Crystal  Symmetry  System  Method  Remark  Result  observed
Co3Ag3Sn2  Pmm2  +1% biaxial strain in the (100) plane  PET-OMat-S (machine-learned potential)  -  energy relative to the unstrained cell 0.805 meV/atom; mean in-plane stress, positive in tension 0.764 GPa  -
Cd$_{5}$Zn$_{3}$S$_{7}$Se  R3m  -  PET-MAD-S 1.6 (machine-learned potential)  -  lowest optical phonon at the zone centre (negative if imaginary) 21.42 cm⁻¹  -
SiC$_{7}$  P-43m  -  GFN1-xTB (tight binding)  without LO-TO splitting  highest zone-center phonon frequency 1225 cm⁻¹  -
Al$_{3}$V$_{3}$N$_{8}$  Pm  +1% biaxial strain in the (100) plane  SevenNet-l3i5 (machine-learned potential)  -  energy relative to the unstrained cell 1.517 meV/atom; mean in-plane stress, positive in tension 1.992 GPa  -
Hf$_{3}$SiO$_{8}$  Immm  +1.6% uniaxial strain along [010], other dimensions held  DFT (PBEsol)  -  energy relative to the unstrained cell 3.860 meV/atom; uniaxial stress, positive in tension 7.092 GPa  -
GeZrO$_{3}$  Amm2  on the lattice of GeSnO3  DFT (PBE)  without LO-TO splitting  highest zone-center phonon frequency 631 cm⁻¹  -
ScYN$_{2}$  P3m1  at 3 GPa  DFT (PBE)  -  lattice constant a 3.841 Å; lattice constant c 4.783 Å; density 4.397 g/cm³; mean distance to the nearest neighbour 2.181 Å; mean distance from the Y site to its 4 nearest neighbours 2.253 Å  -
HgPb  P-6m2  -  revTPSS  -  volume 27 Å³ per atom  -
BiScAl2O6  I-42m  at 8 GPa  DFT (PBEsol)  -  lattice constant a 5.122 Å; lattice constant c 7.402 Å; density 6.908 g/cm³; mean distance to the nearest neighbour 1.948 Å; shortest distance from Al to its first shell of neighbours 1.851 Å; longest distance from Al to its first shell of neighbours 1.882 Å  -
HAsSe3  R-3  -  RPBE+D3  doubtful: it includes the strain energy of another functional's geometry  formation energy 0.3 eV per atom  -
ordered Sn$_{1.25}$Ge$_{0.75}$Pb  P3m1  -  MACE-MPA-0 (machine-learned potential)  -  formation energy 0.2 eV per atom  -
brannerite-type ZnV$_{2}$O$_{6}$  C2/m  at 4 GPa  DFT (r2SCAN)  -  calculated smallest direct gap 2.418 eV  ZnV2O6 (C2/m) at ambient pressure: smallest direct gap = 2.6 eV (powder, diffuse reflectance)
ordered Hf$_{0.8}$Zr$_{0.2}$Se$_{2}$  P-3m1  +2.4% biaxial strain in the (0001) plane  PBE+D3(BJ)  -  strain normal to the (0001) plane -0.990 %  -
TaMoTe$_{4}$  Pm  -  vdW-DF-cx  -  volume 25 Å³ per atom  -
ordered In$_{0.5}$Ga$_{0.5}$Te  P-6m2  -  PBE+D3(BJ)  -  volume 32 Å³ per atom  -
InGa$_{2}$AlO$_{6}$  Cm  +2% biaxial strain in the (010) plane, other dimensions held  DFT (PBE)  -  mean distance to the nearest neighbour 1.891 Å; shortest distance from Al to its first shell of neighbours 1.788 Å; longest distance from Al to its first shell of neighbours 1.840 Å  -
Ti4C3N  Pm-3m  -  DFT (PBE)  -  density of states within about 0.2 eV of the Fermi level 0.220 states/eV per atom  -
Cu2F3  R-3c  on the lattice of Ag2F3  DFT (r2SCAN)  -  net magnetic moment 0.2 μB per atom  -
chalcopyrite MgSiAs$_{2}$  -  -  DFT (PBE)  without LO-TO splitting  highest zone-center phonon frequency 377 cm⁻¹  -
TiWO5  I4mm  at 20 GPa  PET-OMat-S (machine-learned potential)  -  volume 15 Å³ per atom  -
B4 ZnO  -  +1.5% uniaxial strain along [11-20]  PBE+D3  -  lowest optical phonon at the zone centre (negative if imaginary) 111.8 cm⁻¹  -
VNbSe4  -  sheet, on the lattice of VNbS4  DFT (PBEsol)  -  work function 5.4 eV  -
ScAl$_{3}$O$_{6}$  Cm  +2.4% biaxial strain in the (100) plane  DFT (r2SCAN)  doubtful  mean electron effective mass 1.45 electron masses  -
Ta$_{2}$NbC$_{3}$  P-6  -  PW91  doubtful: it includes the strain energy of another functional's geometry  formation energy -0.2 eV per atom  -